Simulation summary

SrCaPI in P4/mmm, no. 123 | PBEsol | theoretical E$_{g}$ 0.0 eV
WMoS2Se2 in Pm, +3% biaxial strain in the (001) plane | LDA | theoretical E$_{g}$ 0.4 eV [observed: WMoS2Se2 (alloy, P63/mmc): optical gap 1.74 eV (nanostructure, UV-Vis absorbance)]
TaTi$_{3}$Si$_{2}$Ge$_{2}$ in Pmmm, no. 47, uniaxial [010] strain of +4.5%, laterally clamped | optB88-vdW | theoretical E$_{g}$ 0.0 eV
HfZr$_{2}$Ti$_{3}$N$_{6}$ in Cm, no. 8, (001) in-plane biaxial strain of +3% | LDA (VWN) | theoretical E$_{g}$ 0.0 eV
WMoSSe3 in Cm, +5.4% shear strain between [010] and [100] | LDA (remark: doubtful: the k-points may have missed a band edge, or a crossing of bands) | theoretical E$_{g}$ 0.7 eV
RuCo2NiSi8 in Cm, at 4 GPa | optB88-vdW | theoretical E$_{g}$ 0.0 eV
BiYO$_{2}$Te in I4mm, no. 107, uniaxially strained by +1.6% along [100] | HSE06@PBE | theoretical E$_{g}$ 1.4 eV
In$_{2}$GaAlAs$_{4}$ in Pmm2, no. 25 | HSE06 | theoretical E$_{g}$ 0.8 eV